Within DFT (PBEsol), Ba3In2O6 in I4/mmm is found to have an energy of formation of -2.20 eV/atom.
Within r2SCAN meta-GGA, antiperovskite Fe3AlC (remark: doubtful: it includes the strain energy of another functional's geometry) is found to have an energy of formation of 0.01 eV/atom.
Zn6Se5Te in P3m1 was studied in revPBE (remark: doubtful: it includes the strain energy of another functional's geometry), where its energy of formation equals -0.61 eV/atom.
Within revPBE, CoFeCTe in Pmn21 (remark: doubtful: it includes the strain energy of another functional's geometry) is found to have an energy of formation of 0.57 eV/atom.
WMo3N2 in Imm2 was studied in DFT (PBE), where its energy of formation equals -0.25 eV/atom.
Within DFT (PBE), K2SeBr6 in Fm-3m (remark: doubtful: it includes the strain energy of another functional's geometry) is found to have an energy of formation of -0.98 eV/atom.
Ba2ZrTaO6 in P4/mmm was studied in LAK (remark: doubtful: it includes the strain energy of another functional's geometry), where its energy of formation equals -3.39 eV/atom.
Within PBE+D3(BJ), V2WMoS8 in P3m1 is found to have an energy of formation of -0.99 eV/atom.
Li4Mn2O5 in Fddd was studied in PBE+U, where its energy of formation equals -2.14 eV/atom.
Within PET-OMAD-S (machine-learned potential), ZrTi2W3N6 in P3m1 is found to have an energy of formation of -1.02 eV/atom.
Within revPBE, anatase HfO2 (remark: doubtful: it includes the strain energy of another functional's geometry) is found to have an energy of formation of -3.31 eV/atom. Measurements on HfO2 (phase not stated) find a formation enthalpy of -273.6 kcal/mol (298.15 K, combustion calorimetry).
Within PET-OMAD-S (machine-learned potential), Tl2Ga2SSe3 in P3m1 (remark: doubtful: it includes the strain energy of another functional's geometry) is found to have an energy of formation of -0.32 eV/atom.
Within DFT (PBE), BiFeO3 in R3m is found to have an energy of formation of -1.21 eV/atom.
Zn4Se3Te in Cm was studied in PET-MAD-S 1.6 (machine-learned potential), where its energy of formation equals -0.78 eV/atom.
sodalite-type MgO was studied in DFT (PBEsol), where its energy of formation equals -2.57 eV/atom. Experiment gives MgO (Fm-3m) a formation enthalpy of -601.7 kJ/mol (298 K, coarse-crystalline).
Mn3Cu3AsP2 in P-62m was studied in PET-OMat-S (machine-learned potential) (remark: not the ground state), where its energy of formation equals -0.09 eV/atom.
ScGe2NbO8 in I-4 was studied in MACE-MPA-0 (machine-learned potential), where its energy of formation equals -2.43 eV/atom.
Within DFT (PBE), Fe3Pt2 in P4/mmm is found to have an energy of formation of -0.17 eV/atom.
Within PET-MAD-S 1.6 (machine-learned potential), Zr4S5TeSe2 in Cm is found to have an energy of formation of -1.66 eV/atom.
HfSn2GeO8 in Cmm2 was studied in DFT (PBE), where its energy of formation equals -2.09 eV/atom.
Sr3Ru2S7 in C2/m was studied in DFT (PBEsol), where its energy of formation equals -1.09 eV/atom.
Within PET-OMat-S (machine-learned potential), AgNiAsI in R3m is found to have an energy of formation of 0.02 eV/atom.
RuMoN in P4/nmm was studied in MACE-MPA-0 (machine-learned potential) (remark: doubtful: it relaxed to a cell whose proportions differ from the given one's by over 8%), where its energy of formation equals 0.32 eV/atom.
Within DFT-LDA, CuAu-ordered InGaSb2 in P-4m2 is found to have an energy of formation of -0.10 eV/atom.
Within DFT (PBEsol), FeCoNi in Imm2 is found to have an energy of formation of 0.02 eV/atom.
K2TaNbO6 in P4/mmm was studied in DFT-LDA, where its energy of formation equals -3.01 eV/atom.
Ag4AsF in R-3m was studied in DFT (PBEsol), where its energy of formation equals -0.19 eV/atom.
Within r2SCAN meta-GGA, TaWCo3Cu in R3m (remark: doubtful: it includes the strain energy of another functional's geometry) is found to have an energy of formation of 0.17 eV/atom.
Pt3NiGeSi3 in Pm was studied in r²SCAN+rVV10 (remark: doubtful: it includes the strain energy of another functional's geometry), where its energy of formation equals -0.58 eV/atom.
rutile-type ZrO2 was studied in r²SCAN+rVV10, where its energy of formation equals -3.73 eV/atom. As measured, ZrO2 (P21/c) has a formation enthalpy of -1101 kJ/mol, or -3.802 eV per atom (at 298.15 K).
Within PBE+D3(BJ), BiSe2 in C2/m is found to have an energy of formation of -0.31 eV/atom.
VW in I41/amd was studied in r2SCAN meta-GGA (remark: doubtful: it includes the strain energy of another functional's geometry), where its energy of formation equals -0.07 eV/atom.